hybrid DFT (HSE06) run on α-Zr2N2S finished: theoretical smallest direct gap = 2.676 eV
DFT-PBEsol run on ZnBaSbF (#129) (remark: without LO-TO splitting) finished: highest zone-center phonon frequency = 243 cm⁻¹
DFT-PBEsol run on RuRh intermetallic (#166) finished: resistivity from phonons at 300 K (in the basal plane) = 5.892 μΩ cm, resistivity from phonons at 300 K (along c) = 6.328 μΩ cm, electron-phonon coupling constant λ = 0.458, electrons' mean free path at 300 K = 7.788 nm
LDA+SOC run on Al2InBN4 (#111) finished: hole mass (harmonic mean over directions) = 0.541 m_e
DFT-PBE run on CdGeN2 (R-3m), on the lattice of ZnGeN2 finished: theoretical band gap = 1.16 eV
HSE06@PBE run on CuAu-ordered GaAlAs2 (P-4m2), -0.8% uniaxial strain along [001] finished: theoretical band gap = 1.75 eV
DFT-PBEsol run on RuCoNiAl3 intermetallic (#99) finished: density = 6.841 g/cm³, mean distance to the nearest neighbour = 2.494 Å, lattice constant a = 2.925 Å, lattice constant c = 8.499 Å, mean distance from the Co site to its 14 nearest neighbours = 2.658 Å
DFT-PBEsol run on Zr2Ag intermetallic (#139), (001) plane strained biaxially by -0.75% finished: lowest optical phonon at the zone centre (negative if imaginary) = 119.0 cm⁻¹, resistivity from phonons at 300 K (in the basal plane) = 30.06 μΩ cm, resistivity from phonons at 300 K (along c) = 22.37 μΩ cm, electron-phonon coupling constant λ = 0.434, electrons' mean free path at 300 K = 5.894 nm
DFT-PBEsol run on B2 AgLi finished: volume = 14.9 Å³ per atom [observed: volume = 15.90 Å³/atom (diffraction)]
DFT-PBEsol run on L21 AlFe2Nb finished: formation energy = -0.44 eV per atom
DFT-PBEsol run on Ba2NBr (#12) finished: shear modulus (Hill average) = 18.88 GPa, Young's modulus (Hill average) = 49.48 GPa, highest zone-centre vibration of the computed cell = 347.6 cm⁻¹, Poisson's ratio (Hill average) = 0.310, longitudinal speed of sound in a polycrystal = 3.555 km/s, transverse speed of sound in a polycrystal = 1.865 km/s
DFT (LDA) run on rock-salt ZrC (#225) (remark: without LO-TO splitting) finished: highest zone-center phonon frequency = 452 cm⁻¹ [observed: zone-centre TO phonon = 13 THz, or 434 cm⁻¹ (zone-centre optical mode, TO and LO not distinguished)]
BLYP run on CaZn2P2 (calcium zinc phosphide) (#164), -3% strain applied along the [0001] axis finished: mean electron effective mass = 0.21 electron masses
DFT (r2SCAN) run on hexagonal Na3P (#194), (0001) plane strained biaxially by -2% finished: volume = 22.3 Å³ per atom [observed: unstrained Na3P (P63/mmc): volume = 23.32 Å³/atom (165 K, diffraction)]
optB86b-vdW run on AlB2-type ZrB2 (P6/mmm), +0.5% biaxial strain in the (10-10) plane finished: density of states within about 0.2 eV of the Fermi level = 0.104 states/eV per atom, energy relative to the unstrained cell = 0.879 meV/atom, mean in-plane stress, positive in tension = 2.912 GPa
DFT-PBEsol run on 2H-SiC (#186), (10-10) in-plane biaxial strain of +1%, no out-of-plane cell relaxation finished: energy relative to the unstrained cell = 3.540 meV/atom, mean in-plane stress, positive in tension = 5.581 GPa
DFT (r2SCAN) run on NaTl-type ZnLi finished: density of states within about 0.2 eV of the Fermi level = 0.288 states/eV per atom, mean Fermi velocity = 10.76 10⁵ m/s
rSCAN run on cubic ZnS finished: volume = 19.4 Å³ per atom [observed: volume = 19.78 Å³/atom (diffraction)]
DFT-PBEsol run on ZnGeN2 (R3m) finished: lattice constant a = 3.181 Å, lattice constant c = 15.75 Å, density = 5.995 g/cm³, mean distance to the nearest neighbour = 1.872 Å
DFT-PBEsol run on SrP (strontium phosphide) (#189) finished: volume = 27.5 Å³ per atom [observed: volume = 28.14 Å³/atom (diffraction)]
DFT (r2SCAN) run on LiMg2P2 (lithium magnesium phosphide) (#139) finished: volume = 19.8 Å³ per atom
PET-OMAD-S (machine-learned potential) run on PtCu3 intermetallic (#221) (remark: without LO-TO splitting) finished: highest zone-center phonon frequency = 234 cm⁻¹
MACE-MPA-0 (machine-learned potential) run on D022 Al3V (#139), (001) plane strained biaxially by +1% finished: energy relative to the unstrained cell = 2.371 meV/atom, mean in-plane stress, positive in tension = 2.612 GPa
DFT-PBE run on In2PN (#160) finished: density of states within about 0.2 eV of the Fermi level = 0.123 states/eV per atom